Calculated properties

1. Sc$_{6}$Nb$_{12}$C$_{17}$ in P$\bar{3}$1m: DFT (r2SCAN) E$_{f}$ -0.68 eV per atom
2. L12 Pd$_{3}$Au: DFT (r2SCAN) E$_{f}$ -0.05 eV per atom
3. Y$_{11}$AgTa$_{4}$O$_{28}$ in P2: r2SCANh E$_{f}$ -3.48 eV per atom
4. Sc$_{3}$Ti$_{3}$N$_{5}$ in C2/m: DFT (r2SCAN) E$_{f}$ -1.92 eV per atom
5. BaSb$_{2}$Te$_{4}$ in C2/m: r2SCAN+rVV10 E$_{f}$ -0.63 eV per atom
6. Li$_{2}$Cu$_{2}$SiTe$_{3}$Se in Pnma: DFT (r2SCAN) E$_{f}$ -0.52 eV per atom
7. KNbTeO6 in P41: DFT (r2SCAN) E$_{f}$ -2.06 eV per atom
8. NbCu$_{2}$Au$_{15}$In$_{2}$ in C2/m: hybrid DFT (HSE06) E$_{f}$ -0.08 eV per atom
9. V$_{3}$CP in Cmcm: DFT (r2SCAN) E$_{f}$ -0.79 eV per atom
10. NaSr$_{2}$Ir$_{6}$B$_{6}$ in Fddd: DFT (r2SCAN) E$_{f}$ -0.63 eV per atom
11. 3R-niobium(IV) selenide: vdW-DF-cx E$_{f}$ -0.88 eV per atom
12. NiGa$_{4}$ in I4/mmm: DFT (r2SCAN) E$_{f}$ -0.15 eV per atom
13. Sr23O22(O2)2 in P4/mmm: DFT (r2SCAN) E$_{f}$ -2.77 eV per atom
14. Pd$_{2}$Cd$_{3}$In$_{2}$ in Ibam: DFT (r2SCAN) E$_{f}$ -0.29 eV per atom
15. Y6Mg6N4Se7Br2F2 in C2/m: DFT (r2SCAN) E$_{f}$ -1.99 eV per atom
16. cubic cesium sodium yttrium hydride Cs₂NaYH₆ in Fm3̄m: DFT (r2SCAN) E$_{f}$ -0.38 eV per atom
17. Mn$_{2}$Co$_{3}$Ga in Cmmm: DFT (r2SCAN) E$_{f}$ -0.17 eV per atom
18. Sn$_{32}$GeS$_{7}$F$_{48}$ in R3: optB86b-vdW E$_{f}$ -1.96 eV per atom
19. CsNa$_{2}$Sb in Pmmn: HSE06+D3 E$_{f}$ -0.52 eV per atom
20. triiron aluminide in P4/mmm: DFT (r2SCAN) E$_{f}$ -0.14 eV per atom [observed: Fe3Al (Fm-3m): formation enthalpy -78 kJ/mol (assessed experimental data)]
21. Li$_{3}$Ti$_{6}$B$_{14}$ in R$\bar{3}$m: DFT (r2SCAN) E$_{f}$ -0.91 eV per atom
22. Ta$_{35}$AgTe$_{5}$Se$_{5}$ in P2: r2SCAN+rVV10 E$_{f}$ -0.23 eV per atom
23. NpOTe in P4/nmm: DFT (r2SCAN) E$_{f}$ -2.48 eV per atom
24. ThCo3 in Pnma: DFT (r2SCAN) E$_{f}$ -0.01 eV per atom
25. Sr$_{2}$PdHO$_{2}$ in Immm: r2SCAN+rVV10 E$_{f}$ -1.96 eV per atom
26. KLa2PTe2 in P-3m1: r2SCAN+rVV10 E$_{f}$ -1.73 eV per atom
27. LiTaTeO6 in P-31c: DFT (r2SCAN) E$_{f}$ -2.00 eV per atom
28. KCdP in P63/mmc: DFT (r2SCAN) E$_{f}$ -0.48 eV per atom
29. Ca$_{5}$SnS$_{6}$ in P$\bar{3}$m1: HSE06+D3 E$_{f}$ -2.13 eV per atom
30. MgScZrN3 in C2/m: DFT (r2SCAN) E$_{f}$ -1.79 eV per atom
31. Mn5Ge3 in P63/mcm: DFT (r2SCAN) E$_{f}$ -0.19 eV per atom
32. Ba$_{6}$ZnSnO$_{2}$ in Pmma: DFT (PBEsol) E$_{f}$ -1.27 eV per atom